Calculated properties

DFT (r2SCAN) gives triclinic Ge4S7O in P1, No. 1 a density of 3.171 g/cm³, a mean distance to the nearest neighbour of 2.099 Å, a lattice constant a of 5.838 Å, a lattice constant b of 5.866 Å, a lattice constant c of 8.134 Å and a mean distance from S to its 2 nearest neighbours of 2.226 Å.
DFT-PBEsol predicts that tetragonal TiPt2In in P4/mmm, No. 123 (constrained to the ScPt2In lattice) has a mean distance to the nearest neighbour of 2.766 Å and a mean distance from the Ti site to its 10 nearest neighbours of 2.808 Å.
evGW0@r2SCAN gives monoclinic SrSc2Te4 in P2/m, No. 10 a computed band gap of 1.61 eV.
PET-MAD-S 1.6 (machine-learned potential) gives orthorhombic ordered NbAs0.25P0.75 in Pmm2, No. 25 (-4.5% biaxial strain parallel to (001), zero out-of-plane strain) (remark: without LO-TO splitting) a highest zone-center phonon frequency of 435 cm-1.
HISS predicts that PbNbNO2 in I4cm has a volume of 14.0 Å³/atom.
PET-OMat-S+D3(BJ) (machine-learned potential) gives monoclinic MgB2SeS3 in Cm, No. 8 (biaxially strained by +0.75% in the (100) plane) (remark: without LO-TO splitting) a highest zone-center phonon frequency of 762 cm-1.
DFT (r2SCAN) predicts that TiNiPd2 in P4/mmm (at 9 GPa) has a lowest optical phonon at the zone centre (negative if imaginary) of 142.6 cm⁻¹.
DFT-PBEsol gives tetragonal YInN2 in I41/amd, No. 141 a bulk modulus of 169 GPa.
HSE03 gives orthorhombic Sc2Co5IrB4 in Cmmm, No. 65 a volume of 10.5 Å³/atom.
DFT (r2SCAN) predicts that tetragonal CaZn3Ga in I4mm, No. 107 has a density of states within about 0.2 eV of the Fermi level of 0.369 states/eV per atom, a Drude plasma energy (mean over directions) of 6.748 eV, a Drude plasma energy (in the basal plane) of 6.548 eV, a Drude plasma energy (along c) of 7.131 eV, a resistivity times mean free path, ρλ (mean over directions) of 10.21 10⁻¹⁶ Ω m² and a resistivity times mean free path, ρλ (in the basal plane) of 10.11 10⁻¹⁶ Ω m².
DFT (r2SCAN) predicts that tetragonal ScRuCo2C in P4/mmm, No. 123 (biaxially strained by -1% in the (001) plane) (remark: without LO-TO splitting) has a highest zone-center phonon frequency of 582 cm-1.
DFT (LDA) gives trigonal HfPtSSe3 in P3m1, No. 156 (+4.5% biaxial strain parallel to (0001), zero out-of-plane strain) a computed band gap of 0.48 eV.
DFT (r2SCAN) gives Ti5Cu in Cmmm (on the lattice of V5Cu) a lowest optical phonon at the zone centre (negative if imaginary) of 125.6 cm⁻¹.
DFT-PBEsol gives tetragonal MgNiSc2 in P4/mmm, No. 123 a volume of 18.3 Å³/atom.
DFT (r2SCAN) predicts that HgSnSe in Cmme (at 4.5 GPa) has a volume of 24.6 Å³/atom.
hybrid DFT (HSE06) predicts that triclinic ordered Mo0.25W0.75O3 in P1, No. 1 has a formation energy of -2.06 eV/atom.
DFT (r2SCAN) gives orthorhombic Rb2PdF2I2 in Pmm2, No. 25 (remark: doubtful) a hole mass (harmonic mean over directions) of 1.266 m_e.
DFT-PBEsol predicts that tetragonal Mg2YZn3 in P4/mmm, No. 123 has a volume of 18.6 Å³/atom.
PET-OMat-S (machine-learned potential) gives tetragonal InAuSb2 in P-4m2, No. 115 (remark: doubtful: it relaxed to a cell whose proportions differ from the given one's by over 8%) a formation energy of 0.01 eV/atom.
Experiment gives TaNO (P21/c) a smallest direct gap of 2.67 eV (powder, optical). B3PW91 predicts that beta-TaNO has a computed smallest direct gap of 3.674 eV.
PBEsol+SOC predicts that triclinic Li2ReBr2Cl4 in P-1, No. 2 (remark: not the ground state; doubtful) has a mean electron effective mass of 2.12 m_e.
DFT (r2SCAN) gives Ni2AgCuIn2 in P3m1 (-3% biaxial strain in the (11-20) plane, other dimensions held) a density of states within about 0.2 eV of the Fermi level of 0.425 states/eV per atom, an energy relative to the unstrained cell of 25.98 meV/atom and a mean in-plane stress, positive in tension of -10.22 GPa.
MS1 gives tetragonal ordered TiIn0.5Ga0.5 in P4/mmm, No. 123 a computed band gap of 0.00 eV.
DFT (r2SCAN) gives trigonal Ti3NbGa2N2 in P3m1, No. 156 a formation energy of -1.21 eV/atom.
PBEsol+DMFT gives trigonal Sc2MnRu2Sn in P-3m1, No. 164 a largest lasting moment of a d shell in the paramagnet of 3.122 μB and a largest instantaneous moment of a d shell of 3.347 μB.
HSE12s gives tetragonal ordered Mg0.5Zn0.5RhN in P4/mmm, No. 123 a lowest optical phonon at the zone centre (negative if imaginary) of 63.00 cm⁻¹.
MEAM (force field) predicts that L12 TiPd3 in Pm-3m, No. 221 (+2% biaxial strain parallel to (001), zero out-of-plane strain) has a lowest optical phonon at the zone centre (negative if imaginary) of 116.5 cm⁻¹.
MS-PBEl predicts that TiMo3S2Se6 in P3m1 has a density of states within about 0.4 eV of the Fermi level of 0.122 states/eV per atom.
hybrid DFT (HSE06) predicts that NbNiCu2 in Pmmn has a density of states within about 0.2 eV of the Fermi level of 0.421 states/eV per atom.
DFT-PBEsol predicts that Sn2GeSi5 in P3m1 (+1.6% biaxial strain in the (0001) plane) (remark: without LO-TO splitting) has a highest zone-center phonon frequency of 445 cm-1.
r2SCAN+D3(BJ) gives monoclinic ZrReSn2S8 in C2/m, No. 12 a volume of 22.5 Å³/atom.
vdW-DF-cx predicts that monoclinic Rb2HfCl2I4 in C2/m, No. 12 (uniaxial [100] strain of +1%) has a computed band gap of 2.20 eV.